Calculated properties

1. TiW7 in Cmmm: r²SCAN N(E) within ~0.2 eV of E_F 0.525 states/eV per atom
2. MnS2 in Pa-3: GGA-PBEsol E_form -0.6 eV/atom [measured: MnS2 (hauserite, Pa-3): formation enthalpy = -223.8 kJ/mol (298.15 K)]
3. trigonal CuPt2Al in P3m1, at 10 GPa: GGA-PBEsol N(E) within ~0.2 eV of E_F 0.454 states/eV per atom, average electron speed at the Fermi level 5.731 10⁵ m/s
4. tetragonal ZrTiGe2 in P4/mmm: GGA-PBE E_form -0.6 eV/atom
5. InGaSb2 in P3m1: GGA-PBEsol bulk modulus B 46 GPa
6. orthorhombic TiTaW2Co12 in Amm2, (001) in-plane biaxial strain of -0.75%: PET-OMat-S (machine-learned potential) average volume per atom 12 Å³/atom
7. rocksalt KF, (111) in-plane biaxial strain of +1.2%: PBEsol+D3(BJ) average volume per atom 18 Å³/atom [measured: unstrained KF (Fm-3m): volume = 19.11 Å³/atom (diffraction)]
8. hafnon (HfSiO4): GGA-PBE E_form -3.1 eV/atom [measured: formation enthalpy = -2050 kJ/mol (powder, 298 K, drop solution calorimetry)]
9. orthorhombic HfZrTi2O8 in Cmm2, uniaxially strained by +1% along [100]: HSE06 theoretical E_g 3.9 eV
10. orthorhombic SnO2 in C2221: r²SCAN (remark: doubtful) hole effective mass (harmonic mean over directions) 6.643 m_0
11. rhombohedral MgZnHf2O6 in R3: GGA-PBE (remark: doubtful) average volume per atom 12 Å³/atom
12. zincblende CdO: WC (remark: without LO-TO splitting) ω_max(Γ) 334 cm-1 [measured: CdO (rocksalt, Fm-3m): highest zone-centre phonon = 262 cm⁻¹ (infrared measurements)]